Computed values

Within HSE06 hybrid DFT, hexagonal-diamond germanium in P6₃/mmc is found to have a calculated energy gap of 0.00 eV. In the lab, CdMnTe2 (alloy, F-43m) shows a band gap of 2.1 eV (293 K, optical absorption edge). CdMnTe₂ in R3m was studied in HSE06 hybrid DFT (remark: not the ground state), where its calculated energy gap equals 1.49 eV. TaVO₅ in I4mm (under 4 GPa pressure) was studied in DFT (PBE) (remark: doubtful: the gap is so narrow that the bands may be crossed or inverted), where its calculated energy gap equals 0.14 eV. TaRuIrCo in Pmmm (biaxial ε_∥ = -1%, (100) plane) was studied in DFT (PBEsol), where its calculated energy gap equals 0.00 eV. Within HSE06@PBE, BaPbHf2O6 in P4/mmm (+1.6% biaxial strain in the (001) plane, other dimensions held) (remark: doubtful: the step to a band edge, which was taken from another method's bands, may not hold here) is found to have a calculated energy gap of 4.75 eV. MnCu₃ in Cmmm (uniaxially strained by +0.75% along [010]) was studied in DFT (PBE) (remark: not the ground state), where its calculated energy gap equals 0.00 eV. Within DFT (PBE), CaAl₂Ge₂ in P-3m1 (+1.6% axial strain along [0001] at fixed cross-section) is found to have a calculated energy gap of 0.00 eV. Within HSE06 hybrid DFT, a 2D sheet of ordered W₀.₅Mo₀.₅Te₂ (-0.8% equibiaxial in-plane strain) is found to have a calculated energy gap of 1.61 eV. AlNbRu₆ in P4/mmm was studied in WC, where its calculated energy gap equals 0.00 eV. Ti2NbVN4 in C2/m (+0.8% biaxial strain in the (100) plane) was studied in r2SCAN meta-GGA, where its calculated energy gap equals 0.00 eV. Within PBE+D4, InBNSb in R3m (uniaxially strained by -1.5% along [11-20]) is found to have a calculated energy gap of 0.00 eV. Experimentally, GeBi4Te7 (P-3m1) at ambient pressure has a band gap of 0.21 eV (electrical resistivity). GeBi₄Te₇ in P-3m1 (under 2 GPa pressure) was studied in HSE06@PBE (remark: doubtful: the step to a band edge, which was taken from another method's bands, may not hold here), where its calculated energy gap equals 0.55 eV.